Task: estimate the PBEsol result for NiAs-type manganese monoselenide (P6₃/mmc, hexagonal) ((0001)-plane biaxial strain: -1%).
Answer: net moment 0.00 μB/atom

Q: What does PBEsol give for AgCuMn2Sb2 (P-4m2) (+0.75% biaxial strain in the (001) plane)?
A: The strain normal to the (001) plane is -0.664 %.

Q: What does PBEsol give for InScGa₂O₆ (R3, rhombohedral) ((0001) in-plane biaxial strain of -3%, no out-of-plane cell relaxation)?
A: The energy relative to the unstrained cell is 32.37 meV/atom and the mean in-plane stress, positive in tension is -16.99 GPa.

Q: What does HSE06@PBE give for MoO3-II (P21/m) (-0.5% uniaxial strain along [010])?
A: The theoretical smallest direct gap is 4.322 eV.
Measurements on MoO3 (orthorhombic alpha-MoO3, Pnma) find a smallest direct gap of 3.2 eV (nanostructure, diffuse reflectance spectroscopy).

Task: estimate the PBE result for Ge₃Si₃N₈ (Cc, monoclinic) ((001)-plane biaxial strain: +0.75%).
Answer: lattice constant a 8.140 Å, lattice constant b 14.04 Å, lattice constant c 5.800 Å, density 4.152 g/cm³, mean distance to the nearest neighbour 1.771 Å and shortest distance from Si to its first shell of neighbours 1.733 Å

Q: What does optB88-vdW give for SrBaF₄ (R3̄m, rhombohedral)?
A: The energy of formation is -4.40 eV/atom.

Task: estimate the PET-OMAD-S (machine-learned potential) result for Ta4WZrC6 (P3m1).
Answer: shear modulus (Hill average) 157.6 GPa, Young's modulus (Hill average) 402.2 GPa, elastic constant C11 499.6 GPa, elastic constant C12 177.3 GPa, elastic constant C13 223.8 GPa and elastic constant C33 444.6 GPa

Task: estimate the SevenNet-0 (machine-learned potential) result for Co₄GeBi (P6̄m2, hexagonal).
Answer: volume 13.7 Å³/atom